First-principles data

LaMn₂Si₂(001) slab (#139); RPBE; N adsorption energy (RPBE) -1.04 eV
AuLiNa (#62); DFT (r2SCAN); V/N 20 Å3/atom
Al2O3: the α-Al2O3(0001) surface with 2 Cl and 2 H added, structure 41ea66; PBEsol; energy relative to the starting structure -1.99 eV
Si-substituted ATO-type AlAsO₄ in the H form; PBE-D3; NH₃ binding energy 135 kJ/mol; PH₃ binding energy 67.7 kJ/mol; mass density (ρ) 2.50 g/cc; PLD 4.3 Å
MoP (#187); DFT (r2SCAN); theoretical band gap 0.0 eV; vs experimental value: band gap = 0 eV (a metal, no gap)
Cs₂I₄Pd (#123); r²SCAN+rVV10; magnetization M 0.0 Bohr magnetons per atom
C in 10 nm of Ga20In16N36; drift-diffusion with HSE06 capture coefficients and radiative matrix elements, and fixed Auger coefficients; internal quantum efficiency (IQE) at a current density of 1000 A/cm² 38.0 %
NV⁻ in 3C-SiC with back C at (−2, −2, 0)% strain; PBE spin-spin tensor; axial zero-field splitting (ZFS) constant D 2278 MHz; rhombic ZFS parameter 447 MHz
Ce₃LiN₃Te₂ (#160); hybrid DFT (HSE06); theoretical smallest direct gap 1.01 eV
MgPtSn (F-43m); DFT (r2SCAN); V/N 21 Å3/atom
(ZnTe)_(1−x)(CdTe)_x with x = 45% (Li doping 10^20.7 cm⁻³, S co-doping 10^20.3 cm⁻³, growth temp. 1000 °C, anion share 1); r²SCAN; log10 of the free hole concentration p in cm⁻³ 20.44; log10 of the compensating charge density in cm⁻³ 19.49; log10 of the solubility limit in cm⁻³ 20.90; supersaturation in energy terms -0.0359 eV
C₂K (#194); r²SCAN+rVV10; ρ_calc 1.48 g/cc; formation energy ΔEcp relative to the most competing phases 7 meV per atom; cohesive energy 5.47 eV per atom; DOS at EF 0.39 per eV per atom
AlN: AlN with 3 N, 1 Sc and 1 Si added, and 2 Al removed, in charge state +1, structure 7dca50; DFT (r2SCAN); energy relative to the starting structure 0.17 eV
Pt2CdZn (P4/mmm); DFT (PBE); formation energy from the elements -0.5 eV per atom
Ca₉O₁₁Sr₂ (#2); DFT (r2SCAN); magnetization M 0.0 Bohr magnetons per atom
Lu₂N₇Y₆ (#225); r²SCAN+rVV10; magnetization M 0.0 Bohr magnetons per atom
D022 Al₃Ta(112) slab; r²SCAN+rVV10; work function 4.4 eV; vs experimental value: Al3Ta (phase not stated): work function = 3 eV (1500 K, approximate)
CsTaTe₄Tl₂ (#121); r²SCAN+rVV10; ρ_calc 6.57 g/cc; cohesive energy 3.56 eV per atom
AsSiU (#11); DFT (r2SCAN); formation energy from the elements -0.6 eV per atom
Cu₂GePbS₄ (#152); hybrid DFT (HSE06); theoretical smallest direct gap 2.41 eV; vs experimental value: Cu2GePbS4 (P31): smallest direct gap = 1.78 eV (powder, diffuse reflectance)
Sb in a dilute Cu–Sb alloy at 250 °C and −1.5 GPa; PBEsol barriers and modes in the five-frequency model (remark: positive pressure is hydrostatic tension); log base 10 of the solute diffusivity in square centimeters per second -19.31
Be₄Se₃Te(11-20) slab (#160), against: water; r²SCAN+rVV10; E_vac − E_VBM (semilocal DFT) 5.06 eV; semilocal EA 2.88 eV
CeN₂Ra (#166); DFT (r2SCAN); theoretical smallest direct gap 0.46 eV
GeMg₂Pt₃ (#166); DFT (r2SCAN); ρ_calc 11.80 g/cc; formation energy ΔEcp relative to the most competing phases 36 meV per atom; cohesive energy 4.79 eV per atom; DOS at EF 0.27 per eV per atom